{"formula": "rocksalt LaTe", "sg": "Fm-3m", "xc": "DFT (PBE)", "incompressibility [GPa]": 58, "measured": "bulk modulus = 60.6 GPa"}
{"formula": "InAuPdAg", "sg": "P3m1", "xc": "DFT (PBEsol)", "average volume per atom [Å^3/atom]": 20.0}
{"formula": "NbMoCo6", "sg": "P-6m2", "xc": "DFT (PBEsol)", "ΔHf [eV/atom]": -0.17}
{"formula": "hcp Y", "xc": "r2SCAN meta-GGA", "intrinsic resistivity at 300 K [μΩ cm]": 61.1, "measured": "resistivity = 59.6 μΩ cm (hcp, 298 K)"}
{"formula": "CsLi3F4", "sg": "Pm-3m", "xc": "PET-OMAD-S (machine-learned potential)", "Hill-averaged shear modulus GH [GPa]": 19.38, "Young's modulus (Voigt–Reuss–Hill average) [GPa]": 49.97, "highest Gamma-point phonon wavenumber of the calculated cell [cm⁻¹]": 399.2, "Poisson's ratio (Hill)": 0.289, "polycrystalline longitudinal elastic wave velocity vl [km s⁻¹]": 4.728, "polycrystalline shear wave velocity [km s⁻¹]": 2.575}
{"formula": "rocksalt PbSe", "sg": "Fm-3m", "case": "-1% uniaxial strain along [001]", "xc": "DFT (PBEsol)", "remark": "without LO-TO splitting", "ω_max(Γ) [cm⁻¹]": 63, "measured": "unstrained PbSe (Fm-3m): zone-centre TO phonon = 44 cm⁻¹ (300 K)"}
{"formula": "CdZnS2", "sg": "P-4m2", "case": "at 0.5 GPa", "xc": "r2SCAN meta-GGA", "electron effective mass m* [m_e]": 0.17}
{"formula": "ZrSiC2", "sg": "P3m1", "case": "-1.2% uniaxial strain along [11-20]", "xc": "PW91", "remark": "doubtful", "electron effective mass m* [m_e]": 0.23}
{"formula": "CoCuAl3", "sg": "P3m1", "xc": "r2SCAN meta-GGA", "density of states within about 0.2 eV of the Fermi energy [states/eV per atom]": 0.250, "Hill-averaged shear modulus GH [GPa]": 93.87, "Young's modulus (Voigt–Reuss–Hill average) [GPa]": 229.0, "second-order elastic constant C11 [GPa]": 256.1, "second-order elastic constant C12 [GPa]": 81.22, "second-order elastic constant C13 [GPa]": 62.55}
{"formula": "Ba3SrS4", "sg": "Pm-3m", "xc": "HSE06 hybrid DFT", "calculated electronic band gap [eV]": 3.16}
{"formula": "ZnO", "sg": "F-43m", "case": "-0.75% biaxial strain in the (001) plane", "xc": "RPBE", "average volume per atom [Å^3/atom]": 12.7, "measured": "unstrained ZnO (P63mc): volume = 11.90 Å³/atom (298 K, diffraction)"}
{"formula": "D022-TiGa3", "sg": "I4/mmm", "xc": "DFT (PBEsol)", "ρλ perpendicular to the c-axis [10⁻¹⁶ Ω m²]": 13.82, "product of resistivity and electron mean free path along the c direction [10⁻¹⁶ Ω m²]": 15.16}
{"formula": "δ′-LiAl3", "sg": "Pm-3m", "xc": "PET-OMAD-S (machine-learned potential)", "remark": "without LO-TO splitting", "ω_max(Γ) [cm⁻¹]": 366}
{"formula": "zincblende ZnSe", "case": "-0.75% biaxial strain in the (001) plane", "xc": "DFT (PBEsol)", "average lattice thermal conductivity at 300 K [W m⁻¹ K⁻¹]": 19.51, "κ_lat ⊥ c at 300 K [W m⁻¹ K⁻¹]": 19.55, "κL along the c axis at 300 K [W m⁻¹ K⁻¹]": 19.43, "directionally averaged lattice thermal conductivity at 300 K without isotope scattering [W m⁻¹ K⁻¹]": 20.54, "measured": "unstrained ZnSe (F-43m): thermal conductivity = 17.68 W/(m K) (295 K, photopyroelectric diffusivity and effusivity), thermal conductivity = 0.19 W/(cm K) (298 K), thermal conductivity = 19 W/(m K) (300 K)"}
{"formula": "CrB-type CaSi", "sg": "Cmcm", "xc": "r2SCAN meta-GGA", "remark": "without LO-TO splitting", "ω_max(Γ) [cm⁻¹]": 380, "measured": "CaSi (Cmcm): highest zone-centre phonon = 355.9 cm⁻¹ (film, micro-Raman at room temperature)"}
{"formula": "CuAl3", "sg": "I4/mmm", "xc": "r2SCAN meta-GGA", "density of states within about 0.2 eV of the Fermi energy [states/eV per atom]": 0.330, "mean carrier speed at the Fermi energy [10⁵ m/s]": 13.09}
{"formula": "HfF2", "sg": "I4/mmm", "xc": "SCAN", "calculated electronic band gap [eV]": 0.00}
{"formula": "Al3PAs2", "sg": "I-4m2", "xc": "DFT-LDA", "polycrystalline shear wave velocity [km s⁻¹]": 3.596, "θD from elastic constants [K]": 428.7}
{"formula": "D022 TaAl3", "xc": "r2SCAN meta-GGA", "product of resistivity and electron mean free path along the c direction [10⁻¹⁶ Ω m²]": 46.24}
{"formula": "wurtzite GaN", "sg": "P63mc", "case": "-0.75% biaxial strain in the (0001) plane", "xc": "DFT (PBEsol)", "lowest q = 0 optical phonon frequency ν_opt (minus sign if imaginary) [cm⁻¹]": 136.1, "average lattice thermal conductivity at 300 K [W m⁻¹ K⁻¹]": 233.9, "κ_lat ⊥ c at 300 K [W m⁻¹ K⁻¹]": 234.9, "κL along the c axis at 300 K [W m⁻¹ K⁻¹]": 231.9, "directionally averaged lattice thermal conductivity at 300 K without isotope scattering [W m⁻¹ K⁻¹]": 313.7, "measured": "GaN (P63mc): thermal conductivity = 2 W/(cm K) (single crystal, 1e+18 carriers per cm³, in the basal plane, 298 K, n-type, laser flash); unstrained GaN (P63mc): thermal conductivity = 200 W/(m K) (along c); unstrained GaN (wurtzite, P63mc): thermal conductivity = 2.2 W/(cm K) (300 K)"}
{"formula": "α-KHF2", "sg": "I4/mcm", "case": "at 8 GPa", "xc": "GW (G0W0@PBE)", "calculated Eg^dir [eV]": 11.99}
{"formula": "α-Ta2C", "case": "+2% uniaxial strain along [0001]", "xc": "DFT (PBEsol)", "calculated electronic band gap [eV]": 0.00, "measured": "unstrained Ta2C (P-3m1): band gap = 0 eV (a metal, no gap)"}
{"formula": "D022 VAl3", "sg": "I4/mmm", "xc": "DFT-LDA", "average volume per atom [Å^3/atom]": 14.1}
{"formula": "TiNbMo2", "sg": "Fm-3m", "xc": "r2SCAN meta-GGA", "mean carrier speed at the Fermi energy [10⁵ m/s]": 5.056, "Hill-averaged shear modulus GH [GPa]": 34.88, "Young's modulus (Voigt–Reuss–Hill average) [GPa]": 98.90, "second-order elastic constant C11 [GPa]": 289.5, "second-order elastic constant C12 [GPa]": 156.1, "second-order elastic constant C44 [GPa]": 21.90}